Calculated properties

| Crystal | Symmetry | System | Method | Remark | Calculated lowest direct bandgap [eV] | expt. |
|---|---|---|---|---|---|---|
| MoS₂ | - | 2D sheet, on the lattice of MoSe2 | HSE06@PBE | - | 1.821 | - |
| thortveitite-type Ge₂In₂O₇ | - | +2.4% uniaxial strain along [001], other dimensions held | HSEsol | - | 3.499 | unstrained Ge2In2O7 (C2/m): band gap 4.43 eV |
| Ba₂O₆SnTi | Fm3̄m | +1.6% biaxial strain in the (001) plane, other dimensions held | PBE0 | - | 5.074 | - |
| In3GaP4 | P3m1 | -1% uniaxial strain along [1-100] | LAK | - | 1.157 | In0.75Ga0.25P (P63mc): band gap 1.6 eV (nanostructure, 10 K, photoluminescence assigned to band-to-band emission) |
| AsGe₂SbTe₅ | P3m1 | -1.5% biaxial strain in the (0001) plane | DFT (LDA) | - | 0.294 | - |
| O₃Y₂ | R3̄c | -1.5% biaxial strain in the (0001) plane | HSE06@PBE | - | 6.484 | unstrained O3Y2 (Ia-3): band gap 5.6 eV (approximate) |
| GeSSb₂Te₃ | - | 2D sheet, -3% uniaxial strain in its plane, at right angles to a shortest lattice vector | GLLB-SC | - | 0.753 | - |
| BaSrTi2O6 | Fm-3m | at 7.5 GPa | DFT-PBE | - | 1.878 | BaSrTi2O6 (alloy, Pm-3m): smallest direct gap 3.96 eV (film, optical transmittance) |
| AuScSe₂ | P3m1 | on the lattice of AuAlSe2 | DFT-PBE | doubtful: the gap is so narrow that the bands may be crossed or inverted | 0.086 | - |
| 2H-CuInO₂ | P6₃/mmc | -3% biaxial strain in the (0001) plane | HSEsol | - | 2.651 | - |
| GaO₃Sc | Cm | - | HSEsol | - | 4.467 | - |
| Si | - | - | SCC-DFTB (tight binding) | - | 1.267 | smallest direct gap 3.37 eV (0 K, at Gamma point) |
| Bi2InGaO6 | P-6m2 | on the lattice of Y2InGaO6 | HSE06@PBE | - | 3.249 | - |
| monoclinic O₄WZn | - | - | DFT-PBEsol | - | 2.799 | - |
| double perovskite Ba₂CaO₆W | Fm3̄m | +0.8% biaxial strain in the (001) plane | HSE06@PBE | - | 4.652 | unstrained Ba2CaO6W (I4/m): optical gap 3.6 eV (at room temperature, from the onset of optical absorption) |
| MgO₃Zn₂ | P6₃mc | - | PBE0@PBE | - | 3.938 | MgO3Zn2 (alloy, P63mc): band gap 3.99 eV (film, optical transmission) |
| BN | P6₃/mmc | - | LDA (VWN) | - | 3.481 | BN (hexagonal layered, P63/mmc): smallest direct gap 6.36 eV (film, 300 K, photocurrent excitation spectroscopy) |
| ordered Hf₀.₂₅Zr₀.₇₅O₂ | C222 | +2.25% biaxial strain in the (001) plane, other dimensions held | DFT-HSE06 | - | 5.550 | - |
| HgK₂O₂ | I4/mmm | +1% uniaxial strain along [110] | GW (G₀W₀@PBE) | - | 4.208 | - |
| Cd2SeS | P-4m2 | +1% uniaxial strain along [100] | PBE0@PBE | - | 2.342 | - |
| ordered GaSe₀.₅S₀.₅ | P6̄m2 | - | DFT (LDA) | - | 0.756 | - |
| MoSTe₃W | P3m1 | -2% biaxial strain in the (0001) plane | PBEsol0 | - | 1.678 | - |
| Ga₂InLuO₆ | P3̄m1 | - | HSE06@PBE | - | 3.974 | - |
| GaN₂Y | P3m1 | - | GW (G₀W₀@PBE) | - | 1.638 | - |